crystal	symmetry	system	method	computed band gap [eV]	experiment
ordered In0.5Al0.5P	P-4m2, #115	under biaxial strain of +1.5% in the (110) plane, other dimensions fixed	DD-RSH-CAM	2.21	In0.5Al0.5P (alloy, F-43m): smallest direct gap = 2.69 eV (film, 5 K)
CsRbNaIrCl6	F-43m	-	WC	1.41	-